With DFT-PBE, we obtain for the rock-salt PbSe (110) surface (film thickness 8.7 Å) an EA of 3.52 eV. As measured, PbSe (Fm-3m) has an electron affinity of 4.2 eV.
Calculations on the wurtzite MgTe (10-10) surface (film thickness 4.0 Å) with r²SCAN+D4 yield an EA of 2.55 eV.
Calculations on the (11-20) surface of MgCd2O3 (P3m1) (3.5 Å film) with DFT-PBE yield an EA of 3.84 eV.
Calculations on the InP (110) surface (film thickness 6.3 Å) with PBE+D3(BJ) yield an EA of 4.51 eV. When it is measured, the electron affinity is 4.4 eV ((110) face, derived from the photoelectric threshold).
With DFT (LDA), we obtain for a sheet of 2H-WSSe (P63mc) (2 layers) (remark: doubtful) an EA of 4.95 eV.
With HSE06@PBE, we obtain for a sheet of BiSbSeTe2 (R3m) (1 layer) (remark: doubtful) an EA of 3.96 eV.
Calculations on the KO3Br (11-20) surface (R3m, no. 160) (film thickness 8.9 Å) with PBEsol+D3 yield an EA of 2.34 eV.
With PBE+D3, we obtain for a (11-20) film of InGaAlAs3 (slab thickness of about 8 Å, indexed in the ordered cell, As atoms nearest the surface replaced with Sb) an EA of 3.95 eV.
With rSCAN, we obtain for the PbSiC2 (11-20) surface (P3m1, no. 156) (film thickness 6.8 Å) an EA of 4.75 eV.
Calculations on the (10-10) surface of wurtzite AlP (P63mc) (10.0 Å film) with DFT-r2SCAN yield an EA of 3.75 eV.
Calculations on a sheet of HfTiS2Se2 (Pm, no. 6) (1L) with r²SCAN+rVV10 yield an EA of 5.50 eV.
Calculations on the wurtzite SiC (10-10) surface (13.4 Å thick hydrogen-passivated film) with HSEsol yield an EA of 2.06 eV.